{"compound": "CdCl2-type nickel chloride", "system": "under biaxial strain of -3% in the (0001) plane, other dimensions fixed", "measured": "unstrained NiCl2 (R-3m): ordered moment = 2.11 μB (for Ni)", "method": "vdW-DF-C09", "hole conductivity effective mass (directional harmonic mean) [m_0]": 1.113, "largest atomic spin magnetic moment [μB]": 1.406, "strain energy E_s [meV/atom]": 15.62, "mean in-plane normal stress in the tension-positive convention [GPa]": -4.751}
{"compound": "tetragonal MgGeO2", "space_group": "P4mm", "system": "under an applied pressure of 6 GPa", "method": "rev-vdW-DF2", "remark": "doubtful", "hole conductivity effective mass (directional harmonic mean) [m_0]": 1.645}
{"compound": "zirconium diselenide", "system": "two-dimensional crystal", "method": "PBEsol", "hole conductivity effective mass (directional harmonic mean) [m_0]": 0.162}
{"compound": "SnO2", "space_group": "Pbcn", "system": "on the lattice of TiO2", "method": "PBE", "hole conductivity effective mass (directional harmonic mean) [m_0]": 1.785}
{"compound": "rhombohedral ZrTiMg2O6", "space_group": "R3", "method": "PBE", "hole conductivity effective mass (directional harmonic mean) [m_0]": 2.724}
{"compound": "hexagonal molybdenum sulfide selenide", "space_group": "P-6m2", "system": "under biaxial strain of +1.5% in the (0001) plane", "method": "PBE+D3(BJ)", "hole conductivity effective mass (directional harmonic mean) [m_0]": 0.761, "strain energy E_s [meV/atom]": 5.977, "mean in-plane normal stress in the tension-positive convention [GPa]": 3.556}
{"compound": "rhombohedral BAlAsBi", "space_group": "R3m", "method": "PBEsol+D3", "hole conductivity effective mass (directional harmonic mean) [m_0]": 0.111}
{"compound": "cubic InScLi2I6", "space_group": "Fm-3m", "method": "PBE", "hole conductivity effective mass (directional harmonic mean) [m_0]": 0.515}
{"compound": "monoclinic ordered Ga0.25Al0.75P", "space_group": "Cc", "method": "PBEsol", "hole conductivity effective mass (directional harmonic mean) [m_0]": 0.304}
{"compound": "Li2O", "space_group": "Fm-3m", "system": "at 1.5 GPa", "method": "r2SCAN", "remark": "doubtful", "hole conductivity effective mass (directional harmonic mean) [m_0]": 1.417}
{"compound": "rhombohedral aluminum fluoride", "system": "under an applied pressure of 8 GPa", "method": "PBE", "remark": "doubtful", "hole conductivity effective mass (directional harmonic mean) [m_0]": 3.538}
{"compound": "YScAlN3", "space_group": "Cm", "method": "LDA", "remark": "doubtful: the gap is so narrow that the bands may be inverted", "hole conductivity effective mass (directional harmonic mean) [m_0]": 0.421}
{"compound": "YScTa2O8", "space_group": "P2", "method": "GLLB-SC", "remark": "doubtful", "hole conductivity effective mass (directional harmonic mean) [m_0]": 3.346}
{"compound": "trigonal Al4TeSeS2", "space_group": "P3m1", "method": "PBE+D3", "hole conductivity effective mass (directional harmonic mean) [m_0]": 0.305}
{"compound": "monoclinic GaInO3", "space_group": "C2/m", "method": "PBEsol", "remark": "doubtful", "hole conductivity effective mass (directional harmonic mean) [m_0]": 0.607}
{"compound": "Ge2SeTe", "system": "sheet, +2% uniaxial strain in its plane, at right angles to a shortest lattice vector", "method": "LDA", "hole conductivity effective mass (directional harmonic mean) [m_0]": 0.195}